Simulation summary

compound & space group & system & functional & volume [Å3/atom] & lab value \\
\hline
AlB2-type titanium diboride & P6/mmm & uniaxially strained by +2.4% along [11-20] & PBEsol & 9 & unstrained TiB2 (P6/mmm): volume 8.59 Å³/atom (diffraction) \\
stannous selenide (SnSe) & F-43m & - & MACE-MPA-0 (machine-learned potential) & 38 & SnSe (Fm-3m): volume 27.27 Å³/atom (diffraction) \\
CuAg3Au3In3 & P3m1 & - & PET-OMat-S (machine-learned potential) & 21 & - \\
rock-salt titanium(IV) carbide & Fm-3m & - & r²SCAN & 10 & volume 10.13 Å³/atom (diffraction) \\